r²SCAN gives CaMgAl4 (space group P63mc) a net magnetization of 0.0 μB per atom. HSE predicts that LiLa₂BiI₆ (space group Cm, no. 8) has a calculated bandgap energy of 1.1 eV. r2SCANh predicts that Li₄MgNi₃O₈ (space group R3̄m, no. 166) has a calculated bandgap energy of 0.0 eV. optB86b-vdW predicts that SnGe₂As₃ (space group C2/m, no. 12) has an atomic volume of 25 A^3/atom. r²SCAN predicts that Ba₂Zn₃Ga (space group P6/mmm, no. 191) has an E_f of -0.3 eV atom⁻¹. r2SCAN+rVV10 gives NaC₁₀ (space group Cmmm, no. 65) an E_f of 0.0 eV atom⁻¹. Experimentally, FeVO4 (P-1) has an ordered moment of 4.51 μB (for Fe, the largest of three sites, along the ellipse's major axis, at 2 K, by neutron diffraction). r2SCAN+rVV10 gives wolframite-type FeVO₄ a maximum magnetic moment on an individual atom of 3.74 μB, a μ0M of 0.00 T and a lowest energy among non-FM spin configurations, referenced to FM of -51 meV per magnetic atom. GGA-PBE predicts that Zr6GeSb2 (space group P-62m) has a crystal density of 7.24 g/cm^3, an E_hull (compound itself excluded from the hull) of -27 meV atom⁻¹, an energy of cohesion of 5.85 eV atom⁻¹ and a density of states at the Fermi level of 0.35 per eV per atom.